Within PET-OMat-S (machine-learned potential), ZnAuSr (space group Imma, #74) is found to have a Hill shear modulus of 19.33 GPa, a Young's modulus E in the Hill approximation of 51.05 GPa, a VRH Poisson's ratio of 0.320, a polycrystalline longitudinal sound velocity of 2.966 km/s, a polycrystalline shear wave velocity of 1.525 km/s and an elastic Debye temperature θD of 178.0 K.
Within r2SCAN+SOC, SnAu2MgSe3Te (space group Cm, #8) (remark: doubtful: the gap is so narrow that the bands may be crossed or inverted) is found to have a calculated minimum direct band gap of 0.059 eV.
PtK2S2 (space group Cmc2_1, #36) was studied in r2SCAN+D3(BJ)-ATM (remark: without LO-TO splitting), where its top zone-centre optical mode equals 356 cm⁻¹.
Within WC, ordered K0.75Na0.25Cl (space group Cmmm, #65) is found to have a hole effective mass mh* harmonically averaged over directions of 1.567 mₑ.
Ru3HfN4 (space group Pm-3m, #221) was studied in PBEsol, where its bulk modulus B equals 313 GPa.
monoclinic hafnium molybdate (space group C2/c, #15) (+2% biaxial strain in the (001) plane) was studied in HSE06, where its distance from hafnium to the furthest atom in its first coordination sphere equals 2.369 Å and its relative change in the (001) interplanar spacing equals -1.455 %.
In3BP2As2 (space group Amm2, #38) was studied in mTASK (remark: doubtful: the gap is so narrow that the bands may be inverted), where its hole effective mass mh* harmonically averaged over directions equals 0.088 mₑ.
When PS (C2/c) at ambient pressure is measured, the volume is 23.57 Å³/atom (diffraction). PS (space group C2/c, #15) (at 4 GPa) was studied in PET-MAD-S 1.6+D3(BJ) (machine-learned potential), where its volume equals 19 Å^3/atom.